formula  symmetry  case  theory  remark  result  observed
USbAs  P4/nmm  -  r²SCAN+rVV10  -  energy of formation -0.72 eV per atom  -
RbNa5As2  R-3m  -  HSE06  -  calculated band gap 0.55 eV  -
CsKCoF6  F-43m  -  r²SCAN  -  energy of formation -2.55 eV per atom  -
BPO4  Pc  -  r²SCAN  -  density 2.82 g/cm³; energy above competing phases 7 meV/atom; cohesive energy 5.96 eV/atom  BPO4 (high-cristobalite type, I-4): density = 2.802 g/cm³ (X-ray density)
Mg3SiSe4Br2  Pnma  -  r²SCAN  -  net moment 0.00 μB per atom  -
Nb9Se  C2/m  -  r²SCAN+rVV10  -  volume 17.8 Å³ per atom  -
Li3SbO4  C2/m  -  HSE06  -  calculated least direct gap 4.58 eV  -
TiV2RuP4  P21212  -  r²SCAN  -  energy of formation -0.89 eV per atom  -
Ga3Al2SbAs4  C2  -  HSE06  -  calculated least direct gap 1.72 eV  -
Th6Tl2C  Fm-3m  -  r²SCAN+rVV10  -  energy of formation -0.15 eV per atom  -
Cs4NiO5  P-1  transition: Curie  r²SCAN+U fit to orders  -  Curie-Weiss temperature by the fit to orders 13 K  -
TiMoGe  Pnma  -  r²SCAN  -  bulk modulus 185 GPa  -
LiCo(CO3)2  P-31c  pair: Co Li  PET-OMATPES, in a cluster expansion on structures that the potential relaxed and DFT didn't  or higher  disordering temperature by a learned potential's cluster expansion 4000 K; temperature of full disorder by a learned potential's cluster expansion 4000 K  -
lead(II) selenide (PbSe)  I41/amd  -  HSE06 with spin-orbit coupling  -  excess of the least direct gap over the band gap by HSE06 with spin-orbit coupling 0.00 eV; narrowing of HSE06's band gap by spin-orbit coupling 0.31 eV  -
NaSiBO4  P63  -  r²SCAN  -  volume 10.2 Å³ per atom  NaSiBO4 (P21/c): volume = 10.20 Å³/atom (diffraction)
aluminium vanadate (AlVO4)  Pnnm  -  r²SCAN  -  volume 18.0 Å³ per atom  -
FeNi3Al2Si2  P21  -  r²SCAN  -  density 6.18 g/cm³; cohesive energy 4.91 eV/atom; states at Fermi level 0.274 per eV per atom  -
Ti3VC2N2  I4/mmm  -  r²SCAN  -  shear modulus 214 GPa; Young's modulus 517 GPa  -
B2 CoGa  Pm-3m  spin polarisation off  r²SCAN  -  shear modulus 95 GPa; Young's modulus 247 GPa  -
Mo2TcB2  P4/mbm  -  r²SCAN  -  energy of formation -0.39 eV per atom  -
KSrCoF6  C2/m  -  r²SCAN+U  -  net moment 0.00 μB per atom  -
RbMnF4  P4/mbm  -  PBE  -  largest atomic moment 3.20 μB; magnetisation 0.46 T; lead of parallel spins over the best other order 0.0 meV per magnetic atom  RbMnF4 (P21/c): ordered moment = 2.97 μB (for Mn, 1.5 K, neutron powder diffraction)
KAgBi2Se4  R-3m  -  r²SCAN  -  energy of formation -0.62 eV per atom  -
Tl2NiMnBr6  P21/c  -  r²SCAN+U+rVV10  -  largest atomic moment 4.49 μB; magnetisation 0.13 T; lead of parallel spins over the best other order -80 meV per magnetic atom  -
K4HgAs2  R-3m  -  r²SCAN+rVV10  -  shear modulus 8 GPa; Young's modulus 21 GPa  -
ScZr2  I4/mmm  -  PBE  -  energy of formation 0.04 eV per atom  -
Fe4NiZnB4  Pmm2  -  r²SCAN  -  energy of formation -0.20 eV per atom  -
AgPN2  I-4m2  -  TASK  -  calculated band gap 1.67 eV  -
BiSb2Br2  C2/m  -  r²SCAN+rVV10  -  density 5.92 g/cm³; energy above competing phases 39 meV/atom; cohesive energy 2.62 eV/atom  -
P4O6  Fd-3m  -  r²SCAN+D4  -  energy of formation -1.61 eV per atom  P4O6 (P21/m): formation enthalpy = -1640.1 kJ/mol (298 K)
Zr2Co3Sn2  P-4m2  -  r²SCAN  -  volume 17.0 Å³ per atom  -
Gd2Pd11Tl3  Pmmm  -  r²SCAN  -  largest atomic moment 7.02 μB; magnetisation 0.59 T; size of the spin polarisation at Fermi level 7 %; lead of parallel spins over the best other order 3 meV per magnetic atom  -